Calculated properties

Mg3Zn5S8 [P3m1, trigonal] | r²SCAN | length of lattice vector a: 3.878 Å | c-axis lattice parameter: 25.42 Å | crystal density: 3.291 g cm⁻³ | mean nearest-neighbour (NN) spacing: 2.356 Å
Zn6S2SeTe3 [P3m1] | r²SCAN | length of lattice vector a: 4.109 Å | c-axis lattice parameter: 20.11 Å | crystal density: 5.187 g cm⁻³ | mean nearest-neighbour (NN) spacing: 2.457 Å
magnesium carbodiimide (MgCN2) [R-3m, rhombohedral] | HSE | length of lattice vector a: 3.270 Å | c-axis lattice parameter: 14.10 Å | crystal density: 2.454 g cm⁻³ | mean nearest-neighbour (NN) spacing: 1.466 Å | minimum first-shell distance around C: 1.221 Å | first-shell C bond distance (max.): 1.221 Å; vs measured: a = 3.273, c = 14.128 Å (powder X-ray diffraction)
KAuSe2 [P4/mbm, tetragonal] | r²SCAN | length of lattice vector a: 7.776 Å | c-axis lattice parameter: 3.694 Å | crystal density: 5.858 g cm⁻³ | mean nearest-neighbour (NN) spacing: 2.740 Å; vs measured: a = 7.699, c = 3.665 Å (diffraction)
BaPtAlIn [Cm, monoclinic] | r²SCAN | length of lattice vector a: 7.770 Å | unit-cell edge length b: 4.490 Å | c-axis lattice parameter: 6.677 Å | crystal density: 7.333 g cm⁻³ | mean nearest-neighbour (NN) spacing: 2.897 Å | Al–neighbour distance averaged over the 6 closest atoms: 2.723 Å
Hf2SiN [P63/mmc] | r²SCAN | length of lattice vector a: 3.202 Å | c-axis lattice parameter: 13.29 Å | crystal density: 11.23 g cm⁻³ | mean nearest-neighbour (NN) spacing: 2.375 Å
Ti2In [Cmcm, orthorhombic] | r²SCAN | length of lattice vector a: 3.134 Å | unit-cell edge length b: 14.55 Å | c-axis lattice parameter: 4.839 Å | crystal density: 6.338 g cm⁻³ | mean nearest-neighbour (NN) spacing: 2.814 Å
SrFeRhP2 [I-4m2, tetragonal] | r²SCAN | length of lattice vector a: 3.859 Å | c-axis lattice parameter: 11.78 Å | crystal density: 5.838 g cm⁻³ | mean nearest-neighbour (NN) spacing: 2.462 Å | Sr–neighbour distance averaged over the 22 closest atoms: 3.537 Å
cobalt phosphosulphide (CoPS) [Pmn2_1, orthorhombic], +2% uniaxial strain along [100] | HSE | length of lattice vector a: 3.435 Å | unit-cell edge length b: 4.388 Å | c-axis lattice parameter: 5.371 Å | crystal density: 5.004 g cm⁻³ | mean nearest-neighbour (NN) spacing: 2.177 Å | minimum first-shell distance around P: 2.154 Å; vs measured: unstrained CoPS (pyrite-type derivative, tetragonal): density 5.08 g/cm³ (298 K, X-ray density)
Pb2Cd2S3Se [R-3m] | r²SCAN | length of lattice vector a: 4.061 Å | c-axis lattice parameter: 40.16 Å | crystal density: 7.072 g cm⁻³ | mean nearest-neighbour (NN) spacing: 2.849 Å
molybdenum dinitride (MoN2) [P-6m2, hexagonal], -2% biaxial strain in the (0001) plane | r²SCAN | length of lattice vector a: 2.851 Å | c-axis lattice parameter: 3.912 Å | crystal density: 7.474 g cm⁻³ | mean nearest-neighbour (NN) spacing: 1.617 Å | minimum first-shell distance around Mo: 2.074 Å | first-shell Mo bond distance (max.): 2.074 Å
TaNi5 [Cmmm, orthorhombic] | r²SCAN | length of lattice vector a: 3.596 Å | unit-cell edge length b: 10.60 Å | c-axis lattice parameter: 3.615 Å | crystal density: 11.43 g cm⁻³ | mean nearest-neighbour (NN) spacing: 2.492 Å
α-tantalum metal, -1% biaxial strain in the (111) plane | r²SCAN | length of lattice vector a: 3.297 Å | crystal density: 16.77 g cm⁻³ | mean nearest-neighbour (NN) spacing: 2.842 Å | minimum first-shell distance around Ta: 2.842 Å | first-shell Ta bond distance (max.): 2.894 Å | strain component in the direction normal to (111): 1.060 %; vs measured: unstrained Ta (body-centered cubic, Im-3m): a = 3.303 Å (293 K); unstrained Ta (cubic, Im-3m): density 16.6 g/cm³
sodium zinc arsenate (NaZnAsO4) [I-4, tetragonal] | r²SCAN | length of lattice vector a: 5.083 Å | c-axis lattice parameter: 7.704 Å | crystal density: 3.791 g cm⁻³ | mean nearest-neighbour (NN) spacing: 1.826 Å
Mg4Zn4S7Se [P3m1, trigonal] | r²SCAN | length of lattice vector a: 3.926 Å | c-axis lattice parameter: 25.78 Å | crystal density: 3.196 g cm⁻³ | mean nearest-neighbour (NN) spacing: 2.377 Å
GeSiC2 [P-4m2, tetragonal] | r²SCAN | length of lattice vector a: 3.156 Å | c-axis lattice parameter: 4.457 Å | crystal density: 4.665 g cm⁻³ | mean nearest-neighbour (NN) spacing: 1.915 Å | minimum first-shell distance around Ge: 1.969 Å | first-shell Ge bond distance (max.): 1.969 Å